{"formula": "ordered SnZr0.5Ti0.5O3", "sg": "P4/mmm", "case": "at 4 GPa", "xc": "WC", "calculated min. direct gap [eV]": 1.107}
{"formula": "ordered Hf0.25Zr0.5Ti0.25Si", "sg": "Pm", "case": "-2% biaxial strain in the (001) plane", "xc": "DFT (PBE)", "remark": "doubtful: the average over energy may be far from the value at the Fermi level itself, and can even change the other way", "average DOS within approximately ±0.4 eV of the Fermi level [states/eV per atom]": 0.336}
{"formula": "W2MoO9 (tungsten molybdenum oxide)", "sg": "P-3m1", "case": "+3% biaxial strain in the (0001) plane", "xc": "PET-OMat-S (machine-learned potential)", "volume [Å^3/atom]": 14.6}
{"formula": "HfMoRu2N2 (hafnium molybdenum ruthenium nitride)", "sg": "P4mm", "xc": "DFT-LDA", "crystallographic density D_x [g/cm^3]": 11.54, "average distance from each atom to its closest neighbor [Å]": 2.049, "lattice constant a [Å]": 2.967, "unit cell dimension c [Å]": 8.247, "average distance from the Hf site to its first coordination shell [Å]": 2.112}
{"formula": "FeAu7 intermetallic", "sg": "I4/mmm", "case": "+2% uniaxial strain along [110]", "xc": "PET-OMat-S (machine-learned potential)", "strain energy [meV/atom]": 0.494, "uniaxial stress σ (positive in tension) [GPa]": 0.511}
{"formula": "Ti6AlSiC4", "sg": "P-6m2", "case": "+3% biaxial strain in the (0001) plane", "xc": "r2SCAN+D3(BJ)-ATM", "volume [Å^3/atom]": 12.8}
{"formula": "Mg4S2SeTe", "sg": "P3m1", "xc": "DFT (PBE)", "formation energy [eV atom⁻¹]": -1.21}
{"formula": "V6Ni6B", "sg": "Fd-3m", "xc": "DFT (PBE)", "net magnetization [Bohr magnetons per atom]": 0.00}
{"formula": "aluminum chloride", "case": "two-dimensional crystal, -1% biaxial strain in its plane", "xc": "DFT (PBEsol)", "strain energy [meV/atom]": 1.402, "avg. in-plane σ_2D (tension > 0) [N/m]": -0.554}
{"formula": "nickel oxide", "case": "two-dimensional crystal", "xc": "RPBE", "average DOS within approximately ±0.4 eV of the Fermi level [states/eV per atom]": 0.865, "spin polarisation of the electronic states near the Fermi level [%]": -51.65, "max. atomic spin moment m_s [μ_B]": 0.959}
{"formula": "Re6PbGeC2", "sg": "P4/mmm", "xc": "PET-OMat-S (machine-learned potential)", "volume [Å^3/atom]": 14.3}
{"formula": "Pb2ZrHfO6", "sg": "P4/mmm", "xc": "mBJ", "remark": "doubtful", "directional harmonic mean hole mass ⟨1/m_h*⟩⁻¹ [m0]": 1.905}
{"formula": "aluminum monoselenide", "case": "two-dimensional crystal, +1.5% uniaxial strain along a shortest lattice vector", "xc": "DFT-LDA", "electron effective mass m* [m0]": 0.34}
{"formula": "Hf4N3", "sg": "I4/mmm", "xc": "DFT (PBEsol)", "volume [Å^3/atom]": 12.9}
{"formula": "Th2SbN2", "sg": "I4/mmm", "case": "-2% biaxial strain in the (001) plane", "xc": "DFT (PBEsol)", "volume [Å^3/atom]": 21.4, "experiment": "unstrained Th2SbN2 (I4/mmm): volume = 22.25 Å³/atom (diffraction)"}
{"formula": "AsPS4", "sg": "I-4", "xc": "HSE03", "calculated band gap [eV]": 1.34}
{"formula": "Hf2SSe3", "sg": "P-3m1", "case": "+2% biaxial strain in the (0001) plane, other dimensions held", "xc": "PBE+D3(BJ)", "strain energy [meV/atom]": 8.318, "mean biaxial stress (tension positive) [GPa]": 2.797}
{"formula": "GaSc3O6 (gallium scandium oxide)", "sg": "R3", "xc": "r2SCAN meta-GGA", "volume [Å^3/atom]": 11.1}
{"formula": "CdZnO2", "sg": "R3m", "case": "-0.5% biaxial strain in the (0001) plane", "xc": "DFT (PBEsol)", "calculated band gap [eV]": 0.00}
{"formula": "Ga5InAs6 (gallium indium arsenide)", "sg": "P3m1", "xc": "DFT (PBEsol)", "calculated band gap [eV]": 0.00}
{"formula": "CsCl-type PdAl", "case": "at 5 GPa", "xc": "rSCAN", "remark": "without LO-TO splitting", "highest phonon wavenumber at q = 0 (without LO–TO splitting) [1/cm]": 247}
{"formula": "SnS2", "sg": "P63/mmc", "xc": "DFT-LDA", "remark": "doubtful", "average DOS within approximately ±0.2 eV of the Fermi level [states/eV per atom]": 0.206}
{"formula": "ordered Mg0.5Cd0.5Te", "sg": "P3m1", "case": "+3% uniaxial strain along [11-20]", "xc": "DFT-LDA", "calculated band gap [eV]": 1.17}
{"formula": "CoTi intermetallic", "sg": "Pm-3m", "case": "on the lattice of CoGa", "xc": "DFT (PBE)", "net magnetization [Bohr magnetons per atom]": 0.32}
{"formula": "orthorhombic tridymite (silica)", "sg": "C2221", "case": "-0.75% uniaxial strain along [100]", "xc": "DFT (PBE)", "lattice constant a [Å]": 4.989, "b [Å]": 8.914, "unit cell dimension c [Å]": 8.373, "crystallographic density D_x [g/cm^3]": 2.143, "average distance from each atom to its closest neighbor [Å]": 1.631, "shortest center-to-vertex distance in the Si coordination polyhedron [Å]": 1.625, "experiment": "SiO2 (C2221): a = 5.034, b = 8.755, c = 8.212 Å (diffraction, on the paper's own axes); unstrained SiO2 (α-tridymite, C2221): density = 2.26 g/cm³ (natural mineral)"}
{"formula": "CSn2N4", "sg": "Pm", "xc": "r2SCAN meta-GGA", "remark": "doubtful: the gap is so narrow that the bands may be inverted", "directional harmonic mean hole mass ⟨1/m_h*⟩⁻¹ [m0]": 1.126}
{"formula": "GeSi4C5", "sg": "I-4m2", "xc": "PET-OMat-S (machine-learned potential)", "single-crystal elastic constant C44 [GPa]": 217.5}
{"formula": "Li4CoTl", "sg": "Fmmm", "xc": "DFT (PBE)", "net magnetization [Bohr magnetons per atom]": 0.22}
{"formula": "Cd4Zn3SeTe6", "sg": "R3m", "xc": "Stillinger-Weber (force field)", "G_H [GPa]": 21.47, "Hill-averaged Young's modulus [GPa]": 56.18, "single-crystal elastic constant C11 [GPa]": 83.85, "single-crystal elastic constant C12 [GPa]": 35.79, "single-crystal elastic constant C13 [GPa]": 30.85, "single-crystal elastic constant C33 [GPa]": 77.71}
{"formula": "Ge2Sb2Se2Te3", "sg": "Cm", "xc": "SevenNet-l3i5 (machine-learned potential)", "volume [Å^3/atom]": 29.9}
{"formula": "rock salt rubidium bromide", "case": "at 1 GPa", "xc": "LAK", "volume [Å^3/atom]": 38.7, "experiment": "RbBr (Fm-3m) at ambient pressure: volume = 40.65 Å³/atom (diffraction)"}
{"formula": "Cd6S3Se2Te", "sg": "P31m", "case": "+3% uniaxial strain along [1-100], other dimensions held", "xc": "PBE0@PBE", "calculated min. direct gap [eV]": 1.920}